Simulation summary

1. Sc₂SSeTe, nanosheet: PBEsol calculated band-gap energy 0.95 eV
2. NiHI (P63/mmc), on the lattice of VHI: PBEsol calculated band-gap energy 0.00 eV
3. HfGeTi₂O₈ (#25): r2SCANh calculated band-gap energy 3.69 eV
4. Sc₂In₃Al₃N₈ (#35), +2.25% shear strain between [100] and [001]: HSE06 calculated band-gap energy 2.62 eV
5. ordered Ga₀.₅Al₀.₅Sb (#8): r2SCAN+D3(BJ) calculated band-gap energy 0.74 eV
6. MgTaNbO₆ (#102), +1.5% biaxial strain in the (001) plane: HSE06@PBE calculated band-gap energy 4.37 eV
7. InCuH₂O₂ (#115), at 8 GPa: PBE calculated band-gap energy 0.00 eV
8. Sr₂ZnMoO₆ (#225), +1.5% biaxial strain in the (110) plane: PBEsol calculated band-gap energy 1.99 eV [measured: unstrained Sr2ZnMoO6 (I4/m): band gap = 2.7 eV (powder, diffuse reflectance)]